{"formula": "hexagonal gallium nitride", "case": "Al–Sc defect pair (Al_Ga–Sc_Ga)", "xc": "HSE06", "total magnetization for charge state q = 0 [μ_B]": 0}
{"formula": "tetragonal erbium phosphate", "case": "C replacing O", "xc": "r2SCAN with HSE06 band edges", "remark": "further charges may be stable; 4f levels left out", "E(2+/+) - E_VBM [eV]": 1.62, "E_CBM - E(2+/+) [eV]": 6.47, "E(+/0) - E_VBM [eV]": 2.37, "E_CBM - E(+/0) [eV]": 5.72, "E(0/-) - E_VBM [eV]": 4.19, "E_CBM - E(0/-) [eV]": 3.89}
{"formula": "monoclinic Ta2O3(TeO3)2", "sg": "P2_1/c", "case": "Te self-interstitial, at the chemical potential limit most favorable to the defect", "xc": "r2SCAN with HSE06 band edges", "remark": "further charges may be stable", "formation energy E_f of the defect with charge +6 for a Fermi level at the top of the valence band [eV]": -9.89, "formation energy E_f of the defect with charge +4 for a Fermi level at the top of the valence band [eV]": -7.54, "formation energy E_f of the defect with charge +3 for a Fermi level at the top of the valence band [eV]": -4.70, "formation energy E_f of the defect with charge +2 for a Fermi level at the top of the valence band [eV]": -2.57, "formation energy E_f of the defect with charge +1 for a Fermi level at the top of the valence band [eV]": 0.28, "formation energy E_f of the defect with charge 0 for a Fermi level at the top of the valence band [eV]": 3.07}
{"formula": "orthorhombic Lu(SH)S", "sg": "Cmc2_1", "xc": "r2SCAN+rVV10", "layer exfoliation energy [meV Å⁻²]": 12.9, "energy per atom required to isolate a layer from the bulk [meV atom⁻¹]": 33, "interlayer binding energy for an energetically more favourable stacking [meV Å⁻²]": 18.5, "ionization potential (IP) of the isolated layer [eV]": 6.47}
{"formula": "tetragonal Y3Co4B4N3 (101) surface", "sg": "I4/mmm", "case": "terminated by a half-occupied layer of Y, with Co, B, N and Y beneath", "xc": "r2SCAN", "surface energy σ [J m⁻²]": 2.57}
{"formula": "tetragonal CdBe4Te5 (001) surface", "sg": "I-4m2", "case": "terminated by a half-occupied layer of Cd, with Te beneath", "xc": "r2SCAN+rVV10", "outward displacement of the outermost Cd atoms relative to the slab centre [angstrom]": -1.03}
{"formula": "Mn0.25Ga0.75Pd2", "sg": "Pnma", "case": "random substitutional alloy", "xc": "r2SCAN", "E_mix [meV atom⁻¹]": 12.0, "ΔH_mix/[x(1 − x)] [eV per shared site]": 0.192, "ρ [g/cc]": 10.53, "volume expansion relative to Vegard's rule [%]": 0.0}
{"formula": "Cu2O", "case": "Li migration by the interstitial mechanism, cuprite, charge +1", "xc": "CCSD(T) embedded in RPA+", "remark": "this method missed its lab check", "activation energy for 3D migration [eV]": 0.07}
{"formula": "rhombohedral ordered GeTe0.75Se0.25", "sg": "R3m", "case": "F replacing Te, at the chemical potential limit most favorable to the defect", "xc": "r2SCAN+rVV10 with HSE06 band edges", "formation energy E_f of the defect with charge +1 for a Fermi level at the top of the valence band [eV]": 0.94, "formation energy E_f of the defect with charge 0 for a Fermi level at the top of the valence band [eV]": 0.79, "formation energy E_f of the defect with charge -1 for a Fermi level at the top of the valence band [eV]": 0.79}
{"formula": "rhombohedral BaAl2Sb2O7", "sg": "R32", "xc": "r2SCAN", "mean atomic volume [Å³/atom]": 17.2}
{"formula": "hexagonal EuAgP", "sg": "P6_3/mmc", "xc": "r2SCAN", "mean atomic volume [Å³/atom]": 22.1, "experimental value": "volume 22.46 Å³/atom (diffraction)"}
{"formula": "wurtzite cadmium selenide", "case": "Ti replacing Cd, at the chemical potential limit most favorable to the defect", "xc": "r2SCAN+rVV10 with HSE06 band edges", "formation energy E_f of the defect with charge +2 for a Fermi level at the top of the valence band [eV]": -1.11, "formation energy E_f of the defect with charge +1 for a Fermi level at the top of the valence band [eV]": -0.35, "formation energy E_f of the defect with charge 0 for a Fermi level at the top of the valence band [eV]": 1.14}
{"formula": "CdAl4Sb4S", "sg": "R3m", "case": "O on Sb's site, site 3a at 0 0 0.95", "xc": "r2SCAN+rVV10 with HSE06 band edges", "E_ZPL (hole capture, initial charge 0) [eV]": 0.78, "relaxation energy for hole capture in charge state 0 [eV]": 0.61, "average phonon energy ⟨ħω⟩ for hole trapping at a defect of charge 0 [meV]": 22, "lower limit of the Huang-Rhys parameter for hole capture at q = 0": 28.0, "ΔE_b (classical, nonradiative hole capture, q = 0) [eV]": 0.01}
{"formula": "MnSc2Se4", "sg": "Fd-3m", "case": "(110) surface, ending in half a plane of Sc over Se, from the bulk band edges", "xc": "r2SCAN", "IP [eV]": 5.61}
{"formula": "tetragonal rubidium tetrachlorocadmate (Rb2CdCl4)", "sg": "I4/mmm", "case": "Cd antisite on the Rb site", "xc": "r2SCAN+rVV10 with HSE06 band edges", "E_ZPL (hole capture, initial charge -1) [eV]": 3.31, "relaxation energy for hole capture in charge state -1 [eV]": 1.24, "average phonon energy ⟨ħω⟩ for hole trapping at a defect of charge -1 [meV]": 15, "lower limit of the Huang-Rhys parameter for hole capture at q = -1": 82.4, "ΔE_b (classical, nonradiative hole capture, q = -1) [eV]": 0.87, "PL band maximum ħω_max for radiative capture of a VBM hole in charge state -1 [eV]": 2.07}
{"formula": "NbCoSi", "sg": "Pnma", "case": "(001) surface, ending in Co over Si", "xc": "r2SCAN", "tensile surface stress τ averaged over in-plane directions [N/m]": 2.6}
{"formula": "orthorhombic V3SiC (102) surface", "sg": "Pnma", "case": "Si-terminated, with V beneath", "xc": "r2SCAN", "outward displacement of the outermost Si atoms relative to the slab centre [angstrom]": -0.07}
{"formula": "monoclinic Ba2Bi2O5", "sg": "P2_1/c", "case": "Sn replacing Bi", "xc": "r2SCAN with HSE06 band edges", "FWHM at room temperature of the luminescence from hole capture by a centre of charge -1 [eV]": 0.53}
{"formula": "tetragonal LaNiPtGa2 (001) surface", "sg": "P4/nmm", "case": "La-terminated, with Pt beneath", "xc": "r2SCAN", "work function Φ [eV]": 2.09}
{"formula": "monoclinic Y2ZnO4 (311) surface", "sg": "C2/m", "case": "terminated by 2 Y, with ZnO4 beneath, from the bulk band edges", "xc": "HSE06", "electron affinity χ [eV]": 1.23}
{"formula": "chalcopyrite ZnGeP2", "sg": "I-42d", "xc": "r2SCAN", "ΔE_f [eV per atom]": -0.29, "experimental value": "formation enthalpy -96.7 kJ/mol, or -0.251 eV/atom"}
{"formula": "trigonal tantalum diselenide (TaSe2)", "sg": "P-3m1", "xc": "r2SCAN+rVV10", "layer exfoliation energy [meV Å⁻²]": 24.2, "energy per atom required to isolate a layer from the bulk [meV atom⁻¹]": 85, "monolayer density of states at the Fermi level [per eV per atom]": 0.57, "Φ_monolayer [eV]": 4.78, "layer thickness between outermost atomic planes [angstrom]": 3.26}
{"formula": "luzonite-type In0.25Ga0.75As (110) surface", "case": "InGaAs2-terminated, with Ga2As2 beneath, from the bulk band edges", "xc": "r2SCAN+rVV10", "electron affinity χ [eV]": 4.42}
{"formula": "cubic EuHg (111) surface", "sg": "Pm-3m", "case": "Hg-terminated, with Eu beneath", "xc": "r2SCAN", "work function Φ [eV]": 3.21}